PET-MAD-S 1.6 (machine-learned potential) predicts that CaOsO3 (I4/mcm) (+0.75% [110] uniaxial strain) has a strain energy per atom of 0.381 meV atom⁻¹ and an axial stress under uniaxial loading (tensile positive) of 1.383 GPa.
LAK predicts that LiBSTe (Pmm2) has a N(E) within ~0.2 eV of EF of 0.152 states/eV per atom and a Fermi-surface average of vF of 10.33 10⁵ m/s.
r2SCAN gives AgBr (Cmcm) a volume per atom of 23 Å³ per atom. Measurements on AgBr (Fm-3m) find a volume of 24.04 Å³/atom (diffraction).
PBEsol gives KNb4O5F (P4/mmm) a volume per atom of 13 Å³ per atom. Experimentally, it has a volume of 13.15 Å³/atom (diffraction).
PBE+D3(BJ) predicts that ordered AlTe0.5Se0.25S0.25 (P3m1) has a D_calc of 3.701 g cm⁻³, an average nearest-neighbor distance of 2.519 Å, a cell length a of 3.856 Å, a c lattice constant of 16.53 Å and a mean distance d_avg of the 4 nearest atoms from the Al site of 2.541 Å.
SCAN predicts that Pb2Ga2Te5 (P-3m1) has a calculated bandgap of 0.0 eV.
PET-OMat-S (machine-learned potential) gives RuV3O8 (Cmmm) (under uniaxial strain of -1.5% in the [001] direction, other dimensions fixed) (remark: doubtful: it relaxed to a cell whose proportions differ from the given one's by over 8%) a strain energy per atom of 2.584 meV atom⁻¹ and an axial stress under uniaxial loading (tensile positive) of -5.324 GPa.
HSE06@PBE gives Sn5MgO6 (P4mm) a calculated Eg^dir of 1.996 eV.
LDA gives AgCu3Ni2Sn2 (Amm2) (+3% biaxial strain in the (010) plane, other dimensions held) a N(E) within ~0.2 eV of EF of 0.495 states/eV per atom.
LDA gives Zr2S3Se (P3m1) (remark: doubtful: the gap is so narrow that the bands may be inverted) a harmonic average of the effective mass of holes over crystal directions of 0.279 mₑ.
PET-OMAD-S (machine-learned potential) gives TiVSi4 (F222) (-2% equibiaxial strain in (100)) a strain energy per atom of 13.58 meV atom⁻¹ and a mean biaxial stress (tension positive) of -8.575 GPa.
PBEsol gives a sheet of TaMoTe4 a N(E) within ~0.2 eV of EF of 0.341 states/eV per atom.
HSE06@PBE predicts that hexagonal BN (-1.6% [1-100] uniaxial strain) (remark: doubtful: the k-points may have missed a band edge, or a crossing of bands) has a calculated Eg^dir of 4.857 eV. In experiments on BN (hexagonal (layered), P63/mmc), the smallest direct gap is 6.42 eV (film, 300 K, photocurrent excitation spectroscopy).
MACE-MPA-0 (machine-learned potential) predicts that RuPt2Ni2Si4 (P3m1) (remark: without LO-TO splitting) has an ω_max(Γ) of 377 cm^-1.
LDA predicts that ordered Ge0.625Si0.375 (R3m) (-1.5% equibiaxial strain in (0001)) has a volume per atom of 21 Å³ per atom.
LAK predicts that MoIr2B4 (Immm) (remark: doubtful: it includes the strain energy of another functional's geometry) has a ΔHf of -0.2 eV/atom.
rigid-ion Morse (force field) predicts that ordered Sn0.5Ge0.25Si0.25O2 (P3m1) has a lowest Γ-point phonon frequency excluding acoustic modes (imaginary reported as negative) of -186.3 cm^-1.
PBE predicts that beta-MoSi2 (remark: doubtful: the gap is so narrow that the bands may be crossed or inverted) has a calculated bandgap of 0.1 eV.
LDA gives SrSbP (P4/nmm) (+2.4% equibiaxial strain in (001)) a volume per atom of 28 Å³ per atom.
PBEsol gives PtNi5Ge2Si4 (Pm) a N(E) within ~0.4 eV of EF of 0.283 states/eV per atom.
LDA predicts that a 2D sheet of Sb2STe2 (biaxial in-plane strain ε = +1.5%) (remark: doubtful) has an E_vac − E_VBM of 5.1 eV.
PBEsol gives AuCuAl4 (I422) a volume per atom of 16 Å³ per atom.
MACE-MPA-0 (machine-learned potential) gives PbCuS2 (P4/mmm) a ΔHf of 0.0 eV/atom.
rVV10 predicts that SnGe2C3 (Imm2) (on the lattice of SnSi2C3) has a calculated bandgap of 1.4 eV.
PBE predicts that Ge2SiN4 (I-42d) (under uniaxial strain of +3% in the [100] direction, other dimensions fixed) (remark: doubtful) has a strain energy per atom of 8.686 meV atom⁻¹.
PBEsol gives ordered Ge0.25Si0.75O2 (C2) (with the lattice vectors of SnSi3O8) (remark: doubtful) a mean distance d_avg of the 4 nearest atoms from the Ge site of 1.760 Å.
SevenNet-l3i5 (machine-learned potential) predicts that ordered Ta0.5Nb0.5C (P-6m2) (-0.8% equibiaxial strain in (0001)) has a volume per atom of 13 Å³ per atom.
LDA gives Li2PtPdZn4 (R-3m) a N(E) within ~0.2 eV of EF of 0.295 states/eV per atom.
GLLB-SC predicts that zinc-blende AlP (F-43m) has a calculated Eg^dir of 4.608 eV. Experimentally, it has a smallest direct gap of 3.62 eV (experimental value from Madelung's handbook).
LDA predicts that PbSnF2Cl2 (P4mm) has a calculated Eg^dir of 2.872 eV.
MACE-MPA-0 (machine-learned potential) predicts that NaTaS3 (C2/m) (under 2 GPa pressure) has a volume per atom of 21 Å³ per atom.
SevenNet-l3i5 (machine-learned potential) gives LaZn2B (P6222) an elastic constant C44 of 6.89 GPa and a Poisson's ratio νH in the Hill approximation of 0.448.